- 4H-SiC in P63mc: SevenNet-l3i5 (machine-learned potential) mean atomic volume 10.5 A^3/atom [measured: SiC (R3m): volume 10.33 Å³/atom (diffraction)]
- iron oxychloride in No. 13: DFT (PBEsol) magnetic moment 0.00 μ_B/atom
- gamma-indium monoselenide in No. 160, pressurized to 1.5 GPa: HSE06@PBE calculated E_g 0.93 eV [measured: InSe (rhombohedral, R3m) at ambient pressure: band gap 1.32 eV (indirect)]
- fcc iridium in No. 225: r2SCAN+rVV10 density of states within about 0.2 eV of the Fermi energy 0.884 states/eV per atom, mean Fermi speed 8.097 10⁵ m/s, Voigt–Reuss–Hill shear modulus 241.2 GPa, VRH-averaged elastic modulus E 599.5 GPa, elastic tensor component C11 645.5 GPa, elastic tensor component C12 259.5 GPa [measured: shear modulus 210 GPa (fcc), Young's modulus 517 GPa, C11 580 GPa (single crystal, 300 K), C12 242 GPa (single crystal, 300 K)]